Computed values

Q: What does GW (G₀W₀@PBEsol) give for PtNa2O3 (space group C2/m)?
A: The calculated smallest direct gap is 3.205 eV.

Task: estimate the HSE result for AuIn2 (space group Fm-3m) (-1.5% biaxial strain in the (110) plane) (remark: doubtful).
Answer: energy relative to the unstrained cell 4.037 meV/atom

Q: What does GGA-PBEsol give for MgRbP (space group P4/nmm)?
A: The static dielectric constant is 11.

Q: What does MACE-MPA-0 (machine-learned potential) give for Mg2ZnAl (space group P21/m) (P21/m order with 100% unlike pairs)?
A: The energy relative to the Amm2 order is 1.056 meV/atom.

Q: What does HSE06+D3 give for C6H8O4 (space group P1) (+3.6% biaxial (010) strain at constant perpendicular cell length)?
A: The mean distance to the nearest neighbour is 1.093 Å, the shortest distance from O to its first shell of neighbours is 0.972 Å and the longest distance from O to its first shell of neighbours is 1.436 Å.

Q: What does r2SCAN+D3(BJ) give for SnTi2HfS8 (space group P3m1) (external pressure of 1 GPa)?
A: The calculated smallest direct gap is 0.663 eV.

Q: What does PET-OMat-S (machine-learned potential) give for GaAl2Sb3 (space group P3m1)?
A: The bulk modulus is 46 GPa.

Q: What does MS1 give for FeYB (space group P4/nmm) (+1% (001) biaxial strain) (remark: doubtful: it relaxed to a cell whose proportions differ from the given one's by over 8%)?
A: The calculated band gap is 0.0 eV.

Task: estimate the MS-B86bl result for HgSnS (space group Cmcm) (at 0.5 GPa).
Answer: density of states within about 0.2 eV of the Fermi level 0.081 states/eV per atom

Task: estimate the GGA-PBEsol result for Ni2PdPtFe6 (space group P4mm) (-3% (001) biaxial strain).
Answer: density of states within about 0.2 eV of the Fermi level 0.768 states/eV per atom, spin polarisation near the Fermi level -51.93 %, largest spin moment on one atom 2.751 μB, energy relative to the unstrained cell 8.097 meV/atom and mean in-plane stress, positive in tension -0.944 GPa

Task: estimate the WC result for mercury oxide (space group Pm-3m) (keeping the CdO lattice).
Answer: calculated band gap 0.0 eV
As measured, unstrained HgO (Pnma) has a band gap of 2.21 eV (300 K).

Q: What does HSE12s give for NiRu7 (space group Pmmm)?
A: The calculated band gap is 0.0 eV.

Task: estimate the r²SCAN result for Ag2TiN2 (space group P-3m1).
Answer: density of states within about 0.2 eV of the Fermi level 0.231 states/eV per atom

Task: estimate the r²SCAN result for TiHf2S6 (space group P-31m) (remark: doubtful: it includes the strain energy of another functional's geometry).
Answer: formation energy -1.7 eV/atom

Task: estimate the GGA-PBEsol result for Co3Fe3Mn (space group Fmm2).
Answer: formation energy 0.1 eV/atom

Q: What does AM05 give for BAlSb2 (space group Cm)?
A: The volume is 19 Å³/atom.

Q: What does PET-OMat-S (machine-learned potential) give for Ni7Co3 (space group C2/m)?
A: The formation energy is 0.0 eV/atom.

Q: What does LDA give for CoCdO2 (space group P4/mmm) (remark: doubtful: it includes the strain energy of another functional's geometry)?
A: The formation energy is -0.7 eV/atom.

Task: estimate the LDA result for Sb3AsSeS2 (space group Cm) (remark: doubtful).
Answer: density of states within about 0.2 eV of the Fermi level 0.202 states/eV per atom

Task: estimate the rMS-RPBEl result for La2Pd2Au3 (space group C2/m) (remark: doubtful: it includes the strain energy of another functional's geometry).
Answer: formation energy -0.8 eV/atom

Q: What does HSE give for Al4Cu3Pt (space group Im-3m)?
A: The bulk modulus is 144 GPa.

Task: estimate the MGGAC result for Cr3GaHfSe8 (space group R3m) (spins up-up-down).
Answer: largest spin moment on one atom 2.998 μB

Q: What does r²SCAN give for Ni2Pt5Co2Mn (space group P2/m) (remark: without LO-TO splitting)?
A: The highest zone-center phonon is 255 cm-1.

Q: What does HSE give for BiTiBaNaO6 (space group F-43m)?
A: The formation energy is -2.1 eV/atom.

Q: What does GGA-PBEsol give for NiMgN (space group P4/mmm) (remark: without LO-TO splitting)?
A: The highest zone-center phonon is 879 cm-1.

Task: estimate the WC result for GaNi6Mn (space group P-6m2).
Answer: density of states within about 0.2 eV of the Fermi level 1.121 states/eV per atom, spin polarisation near the Fermi level -30.37 % and largest spin moment on one atom 3.121 μB

Q: What does WC give for CuAu3 (space group I4/mmm)?
A: The volume is 16 Å³/atom.
Experimentally, CuAu3 (Pm-3m) has a volume of 15.58 Å³/atom (diffraction).

Q: What does PBEsol+DMFT give for Cr2MnSiSe6 (space group R3)?
A: The calculated band gap is 0.3 eV.

Q: What does GGA-PBEsol give for Fe6Pt5Ni (space group Immm)?
A: The volume is 13 Å³/atom.

Task: estimate the CHGNet 0.3.0+D3(BJ) (machine-learned potential) result for C6H10N2O4 (space group Ibam) (external pressure of 4.5 GPa).
Answer: lowest optical phonon at the zone centre (negative if imaginary) 43.45 cm⁻¹

Q: What does vdW-DF-cx give for Au3Cu3Pd2 (space group P2/m)?
A: The calculated band gap is 0.0 eV.

Q: What does PET-OMAD-S+D3(BJ) (machine-learned potential) give for InCd2NaSe4 (space group I-42m)?
A: The elastic constant C44 is 12.37 GPa, the Poisson's ratio (Hill average) is 0.409, the longitudinal speed of sound in a polycrystal is 3.344 km/s, the transverse speed of sound in a polycrystal is 1.310 km/s and the elastic Debye temperature is 145.5 K.